cobalt triphosphide skutterudite was studied in PBE+U, where its B0 equals 144 GPa. Experiment gives it a bulk modulus of 152 GPa (skutterudite).
Within HSE, monoclinic potassium lutetium double tungstate is found to have a calculated Eg of 5.14 eV.
Within r2SCAN+U, Reuss's bound at 300 K, crednerite CuMnO2 is found to have a B0 of 105 GPa. In experiments on it, the bulk modulus is 116 GPa (monoclinic distorted delafossite, powder, synchrotron XRD in diamond anvil cell).
minium (trilead tetraoxide) was studied in AM05, where its cell volume per atom equals 19.0 A^3/atom. Experimentally, Pb3O4 (P42/mbc) has a volume of 18.20 Å³/atom (293 K, diffraction).
spinel-type potassium mercuricyanide was studied in HSE06, corrected for spin-orbit coupling, where its calculated smallest valence-to-conduction band separation at the same k-point equals 7.53 eV.
double perovskite Ca2InNbO6 was studied in HSE, where its calculated smallest valence-to-conduction band separation at the same k-point equals 5.37 eV.
Within optB88-vdW, CaWO4 (I41/a) is found to have a lattice constant a of 5.255 Å and a c-axis lattice parameter of 11.378 Å. Experiment gives CaWO4 (I41/a) a = 5.242, c = 11.372 Å (scheelite, 298 K, X-ray diffraction).
KCu4AsS4 (P21) was studied in PBE0, where its calculated Eg equals 3.18 eV.
Within r2SCAN+D4, CsCu2I3 (Cmcm) is found to have a formation energy from the elements of -0.71 eV atom⁻¹.
ZB gallium monoarsenide (structure relaxed at the r²SCAN level) was studied in PBE0, where its calculated Eg equals 1.93 eV. In the lab, GaAs (F-43m) shows a band gap of 1.4 eV (zincblende).
Within PBE+D3, zinc hexathiohypodiphosphate (Zn2P2S6) (C2/m) is found to have a cell volume per atom of 19.4 A^3/atom.
fcc platinum was studied in PBE+D3, where its B0 equals 277 GPa. When it is measured, the bulk modulus is 276.4 GPa (300 K).
Within GGA-PBE, calcite-type manganous carbonate is found to have a calculated Eg of 2.46 eV.
calcite calcium carbonate was studied in r2SCANh, where its ε∞ equals 2.56. Experiment gives it an electronic permittivity of 2.683 (calcite, in the basal plane, extrapolated from visible refractive index, refractive index dispersion).
Within r2SCAN+D4, CoPt3 (Pm-3m) is found to have a cell volume per atom of 14.4 A^3/atom. As measured, it has a volume of 14.06 Å³/atom (diffraction).
Within PBE+D3, sylvanite AgAuTe4 is found to have an elastic constant C33 of 101 GPa, an elastic constant C44 of 18.9 GPa and an elastic constant C66 of 39.5 GPa.